{"compound": "3C-carborundum", "system": "(001) plane strained biaxially by +1%", "method": "non-SCC DFTB (tight binding)", "strain-induced change in total energy [meV/atom]": 2.813, "average in-plane stress (tensile positive) [GPa]": 4.178}
{"compound": "dilithium oxide (Li₂O)", "space_group": "Fm3̄m, #225", "system": "(111) plane strained biaxially by +0.8%", "method": "PBEsol", "unit cell dimension a [Å]": 4.603, "volumetric mass density [g/cm3]": 2.035, "mean NN distance [Å]": 1.978, "shortest bond length from O to its first coordination sphere [Å]": 1.978, "maximum first-shell bond length around oxygen [Å]": 1.998, "(111) out-of-plane strain [%]": -0.446, "experiment": "unstrained Li2O (CaF2 type, Fm-3m): density = 2.013 g/cm³; unstrained Li2O (antifluorite, Fm-3m): a = 4.628 Å"}
{"compound": "Nb₃ZrCN₃", "space_group": "Pm, #6", "system": "+2.4% (001) biaxial strain, out-of-plane dimension fixed", "method": "r²SCAN", "N(E) within ~0.2 eV of EF [states/eV per atom]": 0.410}
{"compound": "ordered Sn₀.₅Ge₀.₅", "space_group": "F4̄3m, #216", "method": "GFN1-xTB (tight binding)", "energy difference ΔE with respect to the P2 phase [meV/atom]": 123.3}
{"compound": "Ca2AgSn", "space_group": "Amm2", "system": "-1.2% biaxial strain in the (100) plane", "method": "PBEsol", "maximum first-shell bond length around tin [Å]": 3.201, "(100) out-of-plane strain [%]": 0.791}
{"compound": "GeSi3O8", "space_group": "P-4m2", "system": "at 3 GPa", "method": "SevenNet-0 (machine-learned potential)", "average volume per atom [A^3/atom]": 17.8}
{"compound": "CaTaPd4P4", "space_group": "C2/m", "method": "PBE", "N(E) within ~0.2 eV of EF [states/eV per atom]": 0.255}
{"compound": "tetragonal strontium titanium trioxide", "space_group": "I4/mcm, #140", "method": "LDA", "E_form [eV atom⁻¹]": -3.60, "experiment": "SrTiO3 (Pm-3m): formation enthalpy = -1672.4 kJ/mol (298 K)"}
{"compound": "MoCoSi", "space_group": "Amm2, #38", "system": "+1.5% [001] uniaxial strain, lateral dimensions fixed", "method": "PBEsol", "mean NN distance [Å]": 2.408, "shortest bond length from Mo to its first coordination sphere [Å]": 2.665, "maximum first-shell bond length around molybdenum [Å]": 2.923}
{"compound": "ordered InP₀.₈₇₅As₀.₁₂₅", "space_group": "Fmm2, #42", "system": "(001) plane strained biaxially by +1%", "method": "PBEsol", "calculated minimum direct band gap [eV]": 0.321}
{"compound": "AlB3N4", "space_group": "C2/m", "system": "-0.5% biaxial strain in the (001) plane", "method": "r²SCAN+rVV10", "average in-plane stress (tensile positive) [GPa]": -3.425}
{"compound": "HfSSe", "system": "2D slab, using the PtSSe cell parameters", "method": "LDA", "valence band maximum below the vacuum level [eV]": 5.78}
{"compound": "ordered Hg₀.₃₇₅Zn₀.₆₂₅Te", "space_group": "P3m1, #156", "method": "PET-OMat-S (machine-learned potential)", "average volume per atom [A^3/atom]": 32.2}
{"compound": "Sc₂InN₃", "space_group": "I4/mmm, #139", "method": "PBE", "remark": "doubtful: it includes the strain energy of another functional's geometry", "E_form [eV atom⁻¹]": -1.11}
{"compound": "InGaO₃", "space_group": "Cm, #8", "system": "-3.6% [010] uniaxial strain, lateral dimensions fixed", "method": "r²SCAN", "calculated minimum direct band gap [eV]": 1.974, "experiment": "unstrained InGaO3 (β-Ga2O3 type, C2/m): band gap = 3.3 eV (approximate)"}
{"compound": "Sn₂C₃Si₃", "space_group": "Cm, #8", "system": "uniaxially strained by +2.25% along [001]", "method": "r²SCAN", "average volume per atom [A^3/atom]": 15.5}
{"compound": "cobalt metal (Co)", "space_group": "Fm3̄m, #225", "system": "spin-restricted", "method": "PBE", "N(E) within ~0.4 eV of EF [states/eV per atom]": 2.137}
{"compound": "Ag", "space_group": "Fm-3m", "system": "at 9 GPa", "method": "r²SCAN", "N(E) within ~0.2 eV of EF [states/eV per atom]": 0.245, "Fermi velocity averaged over the Fermi surface [10⁵ m/s]": 15.09}
{"compound": "K4LiGaF8", "space_group": "C2/m", "method": "LDA", "calculated minimum direct band gap [eV]": 4.516}
{"compound": "SrFe₂ZrO₆", "space_group": "Imm2, #44", "system": "(001) plane strained biaxially by +1%", "method": "MACE-MPA-0 (machine-learned potential)", "average volume per atom [A^3/atom]": 12.2}
{"compound": "Y₃InN₄", "space_group": "R3̄m, #166", "system": "20 GPa", "method": "PET-OMat-S+D3(BJ) (machine-learned potential)", "average volume per atom [A^3/atom]": 12.6}
{"compound": "K₃V₃O₈", "space_group": "P3̄m1, #164", "method": "PBE+U", "net spin moment [μB/atom]": 0.00}
{"compound": "ordered CrP₀.₅As₀.₅", "space_group": "Pmn2₁, #31", "system": "uniaxially strained by +3% along [010]", "method": "PBE", "remark": "doubtful", "net spin moment [μB/atom]": 0.45}
{"compound": "palladium(IV) oxide (PdO₂)", "space_group": "I4₁/amd, #141", "method": "CHGNet 0.3.0 (machine-learned potential)", "average volume per atom [A^3/atom]": 13.1}
{"compound": "NaSbTe₂", "space_group": "P3m1, #156", "method": "LDA", "calculated energy band gap [eV]": 0.43, "experiment": "NaSbTe2 (alloy, Fm-3m): band gap = 0.47 eV"}
{"compound": "lanthanum yttriate (LaYO₃)", "space_group": "Cm, #8", "system": "+2% (001) biaxial strain, out-of-plane dimension fixed", "method": "LDA", "mean NN distance [Å]": 2.280, "shortest bond length from O to its first coordination sphere [Å]": 2.210, "maximum first-shell bond length around oxygen [Å]": 2.616}
{"compound": "zirconium chloride (ZrCl₄)", "space_group": "P2/c, #13", "system": "+2.25% shear, axes [010] and [001]", "method": "LDA", "remark": "doubtful", "hole effective mass (harmonic mean over directions) [m_0]": 1.380}
{"compound": "Pb₃Si₃C₄Ge₂", "space_group": "P3m1, #156", "method": "rev-vdW-DF2", "unit cell dimension a [Å]": 3.411, "lattice parameter c [Å]": 21.19, "volumetric mass density [g/cm3]": 6.994, "mean NN distance [Å]": 2.151, "shortest bond length from Si to its first coordination sphere [Å]": 1.877, "maximum first-shell bond length around silicon [Å]": 2.460}
{"compound": "MgNiAsCl", "space_group": "P6̄m2, #187", "method": "PET-OMat-S (machine-learned potential)", "E_form [eV atom⁻¹]": -0.24}
{"compound": "C14 TiZn₂", "space_group": "P6₃/mmc, #194", "system": "(0001) plane strained biaxially by +1.5%", "method": "PET-OMat-S (machine-learned potential)", "strain-induced change in total energy [meV/atom]": 3.978, "average in-plane stress (tensile positive) [GPa]": 2.713}
{"compound": "cubic perovskite barium zirconium oxide", "system": "uniaxially strained by -1% along [111]", "method": "PET-OMat-S (machine-learned potential)", "average volume per atom [A^3/atom]": 15.1, "experiment": "unstrained BaZrO3 (Pm-3m): volume = 14.73 Å³/atom (diffraction)"}
{"compound": "orthorhombic molybdenum hemicarbide", "method": "PBE", "N(E) within ~0.4 eV of EF [states/eV per atom]": 0.577}